DFT results

Q: What does HSEsol give for lithium trivanadate in P21/m, no. 11 (remark: the highest polar mode's)?
A: The TO phonon frequency at Γ is 1105 1/cm.

Q: What does HSE06 hybrid DFT give for CsCl-type LaMg?
A: The lattice parameter along the a axis is 3.980 Å.
Measurements on it find a = 3.98 Å (B2).

Q: What does PET-OMat (a learned potential that was trained on PBE), at its own relaxed structure and not DFT's give for villiaumite (sodium fluoride)?
A: The average volume per atom is 13 A^3/atom.
Experiment gives it a volume of 12.44 Å³/atom (303 K, diffraction).

Q: What does AM05 give for D8m pentamolybdenum trisilicide?
A: The formation energy per atom is -0.5 eV per atom.
Experimentally, it has a formation enthalpy of -314.4 kJ/mol, or -0.4073 eV/atom (298 K, combustion calorimetry).

Q: What does r2SCAN meta-GGA give for skutterudite cobalt triarsenide?
A: The calculated energy gap is 0.2 eV.
In the lab, it shows a band gap of 0.25 eV (skutterudite, approximate).

Q: What does B3LYP give for rocksalt potassium iodide?
A: The static εr is 6.
In experiments on KI (Fm-3m), the static permittivity is 5 (298 K, at 94 GHz).

Q: What does SCAN give for CrB-type ZrPd?
A: The average volume per atom is 19 A^3/atom.

Task: estimate the r²SCAN+D3 result for ZnCr2Se4 in Fd-3m (remark: D3 may have made this false).
Answer: formation energy per atom -0.9 eV per atom

Q: What does B3LYP give for sodium lutetium sulfide in R-3m, no. 166 (on the r2SCAN structure)?
A: The calculated energy gap is 3.7 eV.

Task: estimate the r²SCANh result for K3GdF6 in P21/c, no. 14.
Answer: formation energy per atom -3.6 eV per atom

Q: What does LAK give for YbTe in Fm-3m?
A: The C33 is 99.2 GPa, the C44 is 22.7 GPa and the C66 is 22.7 GPa.

Task: estimate the BLYP result for rocksalt titanium(III) nitride in Fm-3m, no. 225.
Answer: TO phonon frequency at Γ 469 1/cm